Simulation summary

Formula  Symmetry  System  measured  Theory  Calculated widest band gap in the vicinity of the Fermi level [eV]  Calculated energy separation between the highest filled and lowest empty states [eV]
In2PAs  R3m  neutral P vacancy, 28-atom cell  -  PBE  0.496  0.000
FeSi-type RuSi  -  -  band gap 0.31 eV (activated resistivity)  PBE  0.232  0.232
monoclinic ordered BiSbS₁.₅Se₁.₅  Cm, No. 8  -  -  vdW-DF-cx  0.295  0.295
zinc-blende GaAs  -  Bi dopant on an As site, substitution level 1/16  undoped GaAs (F-43m): band gap 1.4 eV (300 K)  HSE06@PBE  0.959  0.959